With DFT (r2SCAN), we obtain for Ir4 Mo5 Ni1 (P4/mmm, tetragonal) a mean atomic volume of 14 Å3/atom.
With DFT (r2SCAN), we obtain for TiMnSb (P4/nmm) an electronic density of states near the Fermi level (within about 0.2 eV) of 0.491 states/eV per atom.
With hybrid DFT (HSE06), we obtain for iodine on the sulfur site (site 2 of 3) in S8 V5 (C2/m, monoclinic) (1 in 16) (remark: doubtful: the cell isn't fully relaxed) an electronic density of states near the Fermi level (within about 0.4 eV) of 0.038 states/eV per atom, a spin polarization near E$_F$ of 98.15 %, a net spin magnetic moment per cell of 19 μ_B and a highest spin magnetic moment among all atomic sites of 1.969 μ_B.
With hybrid DFT (HSE06), we obtain for boron on the carbon site (2-fold site) in C2 Cs1 N5 (C2/c, monoclinic) (1 in 8) (remark: doubtful: it relaxed to a cell whose proportions differ from the given one's by over 8%) a substitution energy of 2.0 eV.
With HISS, we obtain for Au1 Sc4 Se3 (1 1 0) (P2/c, monoclinic) (9.8 Å film) an electronic density of states near the Fermi level (within about 0.2 eV) of 0.420 states/eV per atom.
Calculations on a neutral N-on-As antisite in Ga3AlN3As (Cm) (32-atom cell, from the pure elements) with r2SCAN+D3(BJ)-ATM yield a defect formation enthalpy ΔH$_f$ of -2.3 eV.
With DFT (r2SCAN), we obtain for tungsten on the zirconium site in ordered Hf$_{0.5}$Zr$_{0.5}$Ir$_3$ (P4/mmm, tetragonal) (1 in 4) an electronic density of states near the Fermi level (within about 0.4 eV) of 0.602 states/eV per atom.
With DFT (r2SCAN), we obtain for ordered In$_{0.125}$Ga$_{0.875}$P$_{0.75}$Sb$_{0.25}$ (Pm, monoclinic) a lattice parameter a of 8.031 angstrom, a unit-cell parameter b of 4.013 angstrom and a length of lattice vector c of 12.02 angstrom.
Calculations on the neutral germanium vacancy in Ge3 Rh6 Si1 Sr1 (P$\bar{6}$m2, hexagonal) (33-atom cell) with hybrid DFT (HSE06) yield an electronic density of states near the Fermi level (within about 0.4 eV) of 0.381 states/eV per atom.
Calculations on In substituting for Sn in Ca4Sn3GeN8 (R-3m) (1 in 6) with DFT (r2SCAN) yield a calculated widest gap in the density of states around E$_F$ of 1.519 eV and a calculated HOMO-LUMO gap of 0.000 eV.
With rev-vdW-DF2, we obtain for antimony on the tellurium site in 1T-SiTe$_2$ (1 in 36) (remark: doubtful) an electronic density of states near the Fermi level (within about 0.4 eV) of 0.426 states/eV per atom.
Calculations on arsenic on the phosphorus site in Ga1 O2 P1 S2 (P1, triclinic) (1 in 6) with hybrid DFT (HSE06) yield a substitution energy of 2.4 eV.
Calculations on the (110) surface of RhCo4 (I4/mmm) (5.4 Å film) with DFT (r2SCAN) yield an electron work function of 4.5 eV.
With r2SCAN+D3(BJ), we obtain for I4 O3 S1 Zr2 (P1, triclinic) a mean atomic volume of 28 Å3/atom.
When CaSi2O5 (P-1) is measured, the formation enthalpy is -2483 kJ/mol, or -3.217 eV per atom (by high-temperature oxide melt calorimetry). With SCAN+rVV10, we obtain for triclinic CaSi$_2$O$_5$ (remark: doubtful: it includes the strain energy of another functional's geometry) a formation energy from the elements of -3.2 eV atom⁻¹.
With WC, we obtain for a neutral zirconium antisite on the tantalum site (site 2 of 2) in C4 Ta3 Zr1 (I4/mmm, tetragonal) (40-atom cell) an electronic density of states near the Fermi level (within about 0.4 eV) of 0.289 states/eV per atom.
With DFT (PBEsol), we obtain for the (100) surface of UWC2 (Pnma) (11.2 Å film) an electronic density of states near the Fermi level (within about 0.2 eV) of 1.171 states/eV per atom.
Calculations on the neutral palladium vacancy (10-fold site) in Pd5 Sb1 Ti1 (P4/mmm, tetragonal) (28-atom cell) with HSEsol yield an electronic density of states near the Fermi level (within about 0.4 eV) of 0.361 states/eV per atom.
With DFT (r2SCAN), we obtain for ordered Hf$_{0.25}$Zr$_{0.75}$Zn$_2$ (P3m1, trigonal) a lattice parameter a of 5.213 angstrom and a length of lattice vector c of 8.352 angstrom.
With DFT (LDA), we obtain for a sheet of NbMn2S6 (C2/m) (1 layer) a calculated band gap E$_g$ of 0.0 eV.
With DFT (r2SCAN), we obtain for a (100)-oriented film of Mo1 Ta1 V1 (about 8 Å thick (on the ordered crystal's own axes)) an electronic density of states near the Fermi level (within about 0.2 eV) of 0.822 states/eV per atom.
With BEEF-vdW, we obtain for arsenic on the zinc site in Mo1 O4 Zn1 (P2/c, monoclinic) (1 in 4) a calculated HOMO-LUMO gap of 0.446 eV.
Calculations on the neutral rubidium vacancy in Na1 P1 Rb2 (P6$_3$/mmc, hexagonal) (32-atom cell, from the pure elements) with TM (remark: doubtful: it includes the strain energy of another functional's geometry) yield a defect formation enthalpy ΔH$_f$ of 1.0 eV.
Calculations on neutral interstitial hydrogen in O4 W1 Y1 (C2/c, monoclinic) (24-atom cell, from the pure elements) with hybrid DFT (HSE06) (remark: doubtful: it includes the strain energy of another functional's geometry) yield a defect formation enthalpy ΔH$_f$ of 0.0 eV.